Calculated properties

SevenNet-l3i5 (machine-learned potential) predicts that layered perovskite SRO214 has an atomic volume of 14.1 A^3/atom. When it is measured, the volume is 13.60 Å³/atom (diffraction).

r²SCAN gives Zr5Se2S2 in C2/m an atomic volume of 21.3 A^3/atom.

HSE predicts that Sn3NiAg2La3 in P-62m has an atomic volume of 24.8 A^3/atom.

r²SCAN gives alpha-IrV an atomic volume of 13.6 A^3/atom. In the lab, it shows a volume of 13.67 Å³/atom (diffraction).

GGA-PBEsol predicts that MoZr5 in P-1 has an atomic volume of 20.8 A^3/atom.

r²SCAN gives Co3Pd2Ni3 in R3m an atomic volume of 11.9 A^3/atom.

GGA-PBEsol gives Sn2In3Pd2AgCu4 in Cm an atomic volume of 18.7 A^3/atom.

GGA-PBEsol predicts that Sn4CdCu3La2 in P-4m2 has an atomic volume of 21.9 A^3/atom.

PET-OMat-S (machine-learned potential) predicts that MoNaKO2F4 in P4/nmm has an atomic volume of 17.3 A^3/atom.

PET-OMAD-S (machine-learned potential) gives Mg2Ba3 in P4/mmm an atomic volume of 43.1 A^3/atom.

r2SCAN+rVV10 gives YHBrI in P-3m1 an atomic volume of 24.3 A^3/atom.

DFT-LDA predicts that Rb2LiRhH6 in P-3m1 has an atomic volume of 13.9 A^3/atom.

MACE-MPA-0 (machine-learned potential) gives MnCuSrTe3 in P21/m an atomic volume of 28.1 A^3/atom.

HSE gives Mg6TeSe5 in C2/m an atomic volume of 21.4 A^3/atom.

GGA-PBEsol predicts that Li9SbAs2 in Immm has an atomic volume of 15.1 A^3/atom.

rigid-ion Morse (force field) gives Zn2MgO3 in Cc an atomic volume of 11.8 A^3/atom.

GGA-PBEsol gives Bi2Sc5Sb2Te in C2/m an atomic volume of 25.1 A^3/atom.

r²SCAN gives PbSnSc6S in P3m1 an atomic volume of 22.3 A^3/atom.

r²SCAN predicts that VCu3S2Te2 in Cmm2 has an atomic volume of 22.5 A^3/atom.

r2SCAN-L gives KTaO3 (potassium metatantalate) in P4mm an atomic volume of 12.8 A^3/atom. As measured, KTaO3 (Pm-3m) has a volume of 12.69 Å³/atom (298 K, diffraction).

GGA-PBEsol predicts that Ba8SrCa3N4Bi4 in I4/mmm has an atomic volume of 30.1 A^3/atom.

PET-OMat-S (machine-learned potential) predicts that Pt2Pd6Rh in Immm has an atomic volume of 15.2 A^3/atom.

GGA-PBEsol gives In4AuAg in I422 an atomic volume of 21.7 A^3/atom.

SevenNet-0 (machine-learned potential) predicts that Ni8LaCa3 in R3m has an atomic volume of 15.8 A^3/atom.

GGA-PBEsol predicts that Cd3S2Se in Cc has an atomic volume of 25.9 A^3/atom.

SevenNet-l3i5 (machine-learned potential) predicts that AlMoCrV3 in I4/mmm has an atomic volume of 13.9 A^3/atom.

PET-MAD-S 1.6 (machine-learned potential) predicts that RhCaAsF in P4/nmm has an atomic volume of 16.5 A^3/atom.

rev-vdW-DF2 gives W2ZrTe6 in P-31m an atomic volume of 26.8 A^3/atom.

GGA-PBEsol predicts that InCdLiSe3 in P1 has an atomic volume of 26.5 A^3/atom.

SevenNet-0 (machine-learned potential) gives Cs3RbCd4O2Se4 in P1 an atomic volume of 30.9 A^3/atom.

HSE predicts that Ga5Fe2Ba in C2/m (remark: doubtful) has an atomic volume of 19.9 A^3/atom.

rVV10 predicts that MoNbS3Se in Pm has an atomic volume of 19.8 A^3/atom.